Simulation summary

GeS2 [Fdd2] / HISS / calculated minimum direct energy gap: 4.164 eV
tetragonal NaBaAgSnSe₄(1 0 0) surface [I4̄], slab thickness = 11.1 Å / HSE06 / calculated minimum direct energy gap: 2.303 eV
InGaTe2 [P-3m1], sheet, 2 layers / HISS / calculated minimum direct energy gap: 1.946 eV
BaAl2Te4 [P4/nbm], (101) surface, 7.8 Å film / HSE06 / calculated minimum direct energy gap: 2.674 eV
monoclinic rubidium hydrogen sulfide [P2₁/m] / GW (G₀W₀@r²SCAN) / calculated minimum direct energy gap: 5.524 eV
hexagonal platinum ditelluride [P6₃mc], 2D sheet, 1L / HSE06+D3(BJ) / calculated minimum direct energy gap: 1.618 eV [observed: PtTe2 (1T monolayer, P-3m1): band gap 0.51 eV (monolayer, film, scanning tunneling spectroscopy)]
CsCaSbBr6 [P312], (11-20) surface, 14.7 Å film / SCAN+rVV10 / calculated minimum direct energy gap: 3.253 eV
tetragonal Cd₄AsSe₂I(1 0 0) surface [I4̄2m], slab thickness = 15.6 Å / r²SCAN / calculated minimum direct energy gap: 1.276 eV
CaTlSbCl6 [P312], (11-20) surface, 3.5 Å film / HSE06 / calculated minimum direct energy gap: 3.311 eV
Ba2AuO2I [R-3m], (11-20) surface, 4.3 Å film / BEEF-vdW / calculated minimum direct energy gap: 1.896 eV
rhombohedral IrAlF₆ (iridium aluminum fluoride) [R3̄], (101̄0) slab, slab thickness = 7.1 Å / HSE06 / calculated minimum direct energy gap: 2.280 eV
monoclinic scandium(III) telluride(0 1 0) surface [C2/c], slab thickness = 18.3 Å / HSE06 / calculated minimum direct energy gap: 0.984 eV
cubic BaAgSn intermetallic [P2₁3], (0 0 1) slab, slab thickness = 7.3 Å / HSE06 / calculated minimum direct energy gap: 0.627 eV
Pb3Zn2S2Te3 [Cm], (010) surface, 6.1 Å film / r²SCAN / calculated minimum direct energy gap: 0.559 eV
lithium azide (LiN₃) [C2/m], (0 1 0) slab, slab thickness = 11.5 Å / HSE06 / calculated minimum direct energy gap: 5.153 eV
cubic KNa₂Sb (potassium sodium antimonide) [Fm3̄m], (1 1 0) slab, slab thickness = 10.9 Å / HSE06 / calculated minimum direct energy gap: 0.994 eV [observed: KNa2Sb (cubic, Fm-3m): band gap 1.0 eV (p-type photocathode)]
orthorhombic HRhS₂ [Pmn2₁] / rVV10 / calculated minimum direct energy gap: 0.423 eV
cubic calcium hexafluorotitanate(0 0 1) surface [Fm3̄m], slab thickness = 12.3 Å / HSE06 / calculated minimum direct energy gap: 6.848 eV
orthorhombic MgLa₂O₄ (magnesium lanthanum oxide) [Cmce] / LDA / calculated minimum direct energy gap: 3.265 eV
monoclinic ZnInGeAs₃(0 1 0) surface [Cm], slab thickness = 6.1 Å / HSE06 / calculated minimum direct energy gap: 0.801 eV
monoclinic tellurium trioxide [C2/m], 2D sheet, 2 layers thick / HSE06+D3 / calculated minimum direct energy gap: 4.650 eV / m_h* (harmonic average over directions): 4.593 m_0
rhombohedral GeBi₂S₄ [R3̄m], 2D sheet, 1L / optB86b-vdW / calculated minimum direct energy gap: 1.262 eV
orthorhombic silicon disulfide(1 1 0) surface [Pna2₁], slab thickness = 13.9 Å / GAM / calculated minimum direct energy gap: 1.218 eV
monoclinic ScBi₂SbSe₆ [Cm], 2D sheet, 1L / HSE06+D3 / calculated minimum direct energy gap: 1.820 eV / m_h* (harmonic average over directions): 0.653 m_0
rhombohedral K₄BeP₂ (potassium beryllium phosphide) [R3̄m], (112̄0) slab, slab thickness = 11.0 Å / HSEsol / calculated minimum direct energy gap: 1.194 eV
bowieite (rhodium sesquisulfide) / HSE06 / calculated minimum direct energy gap: 1.173 eV [observed: band gap 0.8 eV (orthorhombic, thermal gap)]
TiGeO4 [C2/m], (110) surface, 7.0 Å film / HISS / calculated minimum direct energy gap: 5.489 eV
AgInTiS3 [Cmcm] / HSE06 / calculated minimum direct energy gap: 0.402 eV / m_h* (harmonic average over directions): 0.183 m_0
tetragonal Cs₂TlCl₅ (cesium thallium chloride) [I4mm], (1 0 0) slab, slab thickness = 11.6 Å / SOGGA / calculated minimum direct energy gap: 2.489 eV
orthorhombic ScInN₂ (scandium indium nitride) [Pmc2₁], (0 1 0) slab, slab thickness = 12.2 Å / HISS / calculated minimum direct energy gap: 3.255 eV
monoclinic lithium orthotantalate [C2/m] / HSE06 / calculated minimum direct energy gap: 4.417 eV [observed: Li3TaO4 (alloy, Fm-3m): smallest direct gap 4.95 eV (diffuse reflectance)]
monoclinic SbSeCl [C2/m], 2D sheet, 1L / HISS / calculated minimum direct energy gap: 2.287 eV / m_h* (harmonic average over directions): 0.646 m_0